Computed values

When SnGeTe2 [Cm] is calculated with r²SCAN, of the electrons alone, at long wavelengths, the n_max − n_min is 0.529 and the refractive index n is 6.280. We ran r²SCAN with spin-orbit coupling on SbAsTe3 [P-3m1] and found that its VBM spin splitting (r2SCAN) is 0.000 meV, its r2SCAN Rashba coefficient αR at the valence band maximum is 0.00 eV Å, its r2SCAN spin splitting at the conduction band minimum is 0.000 meV, its Rashba coupling strength αR at the bottom of the conduction band in r2SCAN is 0.00 eV Å and its r2SCAN VBM valley splitting is 0.000 meV. When (NO)(BF4) [C2] is calculated with the Bethe-Salpeter equation for an X-ray absorption spectrum (on r²SCAN's bands), the BSE-calculated cross-section σ at the first peak of the nitrogen K-edge NEXAFS spectrum is 10.481 Mb. We ran r²SCAN+rVV10 on Sr3Al2As4 [C2/c] (temperature: 300, grain: 50) and found that its maximum directional lattice thermal conductivity at room temperature from the Boltzmann transport equation with r2SCAN is 2.20 W/(m·K), its isotropic average of the lattice thermal conductivity tensor at room temperature without isotopic disorder (phonon Boltzmann equation, r2SCAN meta-GGA) is 1.99 W/(m·K), its Γ_4ph/Γ_total of heat-carrying phonons at room temperature (r2SCAN, BTE) is 9 %, its phonon mean free path at 50% cumulative lattice thermal conductivity at room temperature (BTE, r2SCAN) is 34.8 nm and its fraction of lattice thermal conductivity κL retained in 50 nm grains at room temperature in r2SCAN with van der Waals interactions is 61 %. When YSc2Zr4Ir3 [P4/mbm] is calculated with r2SCAN, the maximum zone-center phonon frequency without the nonanalytic correction is 235 cm-1, the minimum optical vibrational frequency is 44 cm-1 and the vibrational frequency of scandium moving in phase with its own copies is 151 cm-1. When PdCuAl4 [P4/mmm] is calculated with r2SCAN, the ΔHf is -0.4 eV/atom. When NaPd2BiAs [I4mm] (element: Na) is calculated with PET-MAD, harmonic, on a structure that the potential relaxed and DFT didn't, the frequency of the softest zone-centre optic mode with a machine-learning interatomic potential (negative when imaginary) is 25 cm-1, the ML-potential frequency of the top Gamma-point phonon excluding the LO shift is 206 cm-1, the lowest phonon frequency at cell-doubling wavevectors from a machine-learning potential (negative if imaginary) is -19 cm-1, the imaginary soft-mode frequency from an ML potential (most negative value, 0 if none) is -19 cm-1 and the MLIP maximum phonon frequency is 206 cm-1. When LiAl (Fd-3m) is measured, the formation enthalpy is -48.6 kJ/mol (experimental value quoted from Barin's thermochemical tables). We ran PBEsol on B2 LiAl and found that its ΔHf is -0.1 eV/atom. We ran r2SCAN on NaMgN [P4/nmm] and found that its calculated Kane parameter Ep for the transition across the lowest direct bandgap is 4.77 eV and its calculated optical absorption edge minus bandgap is 0.09 eV. We ran r²SCAN+rVV10 on Rb2ZrSnTe4 [C2/c] (remark: without LO-TO splitting) and found that its top zone-centre optical mode is 184 cm-1. We ran r²SCAN+rVV10 on SrSn2Se3 [P-3m1] and found that its density ρ is 5.48 g/cm^3 and its energy of cohesion is 3.87 eV/atom. We ran r2SCAN on LaCoSiH [P4/nmm] and found that its 300 K resistivity of 8-nm-wide square nanowires calculated with the r²SCAN functional is 50.3 uOhm cm.